Calculated properties

When NiTiO3 (R-3) is measured, the volume is 10.11 Å³/atom (diffraction). ilmenite NiTiO3 (R-3, rhombohedral) was studied in DFT (PBEsol), where its atomic volume equals 9.8 A^3/atom.
Nb8Rh intermetallic (I4/mmm, tetragonal) was studied in DFT (r2SCAN), where its heat of formation equals -0.16 eV per atom.
Within BEEF-vdW, the lutetium gallium aluminum nitride Lu3Ga2Al2N7 (R3m, rhombohedral) is found to have a calculated bandgap energy of 0.63 eV.
Within PET-MAD-S 1.6 (machine-learned potential), the beryllium zinc sulfide Be2Zn5S7 (R3m, rhombohedral) ((0001)-plane biaxial strain: +2%) is found to have an atomic volume of 18.7 A^3/atom.
Within hybrid DFT (HSE06), CoC4N2H4Cl2 (Cmmm) is found to have a net spin moment of 0.08 μB/atom.
Within PET-MAD-S 1.6+D3(BJ) (machine-learned potential), AgInTeS (I212121, orthorhombic) (-1% axial strain in the [100] direction) is found to have an E_strain of 0.139 meV atom⁻¹ and an applied uniaxial stress (σ > 0 for tension) of -0.157 GPa.
As measured, Mn2P (P-62m) has a volume of 12.26 Å³/atom (diffraction). Mn2P (I4/mcm) was studied in SCAN+rVV10, where its atomic volume equals 10.5 A^3/atom.
the niobium tin platinum sulfide NbSnPtS6 (P3m1, trigonal) was studied in rev-vdW-DF2, where its atomic volume equals 20.3 A^3/atom.